Simulation summary

Ge1 Hf2 Si1 Te2 [P-4m2, No. 115], (001) in-plane biaxial strain of +1% | PET-MAD-S 1.6 (machine-learned potential) (remark: doubtful: it relaxed to a cell whose proportions differ from the given one's by over 8%) | atomic volume 23.2 Å³ per atom
β-beryllium oxide | PBEsol+D3 | atomic volume 7.1 Å³ per atom [experiment: volume 6.97 Å³/atom (diffraction)]
Au5 K1 [P6/mmm, No. 191] | PBEsol | atomic volume 20.8 Å³ per atom [experiment: volume 20.75 Å³/atom (diffraction)]
tin dioxide [P3221, No. 154] | SevenNet-l3i5 (machine-learned potential) | atomic volume 18.0 Å³ per atom [experiment: SnO2 (P42/mnm): volume 11.92 Å³/atom (diffraction)]
hexagonal tantalum disilicide, -3% uniaxial deformation along [1-100] | PBEsol | atomic volume 14.0 Å³ per atom [experiment: unstrained TaSi2 (P6422): volume 14.47 Å³/atom (diffraction)]
Hg1 I4 Zn1 [P-4m2, No. 115], -1.6% uniaxial deformation along [100] | SevenNet-0+D3(BJ) (machine-learned potential) | atomic volume 37.5 Å³ per atom
As1 Ni2 Sb1 [P-6m2, No. 187], -1.5% uniaxial deformation along [11-20] | MACE-MPA-0 (machine-learned potential) | atomic volume 16.1 Å³ per atom
Ga1 In2 N4 Sc1 [Cm, No. 8] | SevenNet-0 (machine-learned potential) | atomic volume 14.6 Å³ per atom
Cu3 In1 [Pm-3m, No. 221] | PET-MAD-S 1.6 (machine-learned potential) | atomic volume 13.8 Å³ per atom
S1 Se1 Zn2 [P3m1, No. 156], at p = 3 GPa | LDA | atomic volume 19.4 Å³ per atom
Mo1 Ti1 [R-3m, No. 166] | r2SCAN | atomic volume 16.2 Å³ per atom
Cu3 O5 Sr2 [Immm, No. 71], (100) in-plane biaxial strain of -2% | PBEsol | atomic volume 12.0 Å³ per atom
ReFe3N [Pm-3m] | MACE-MPA-0 (machine-learned potential) | atomic volume 10.6 Å³ per atom
Ga4 N3 P1 [P-43m, No. 215] | r2SCAN+D3(BJ) | atomic volume 13.5 Å³ per atom
In3 Na5 O4 [Cm, No. 8] | rev-vdW-DF2 | atomic volume 21.6 Å³ per atom
Co2Ni2GeSi3 [Pm] | PET-OMat-S (machine-learned potential) | atomic volume 12.3 Å³ per atom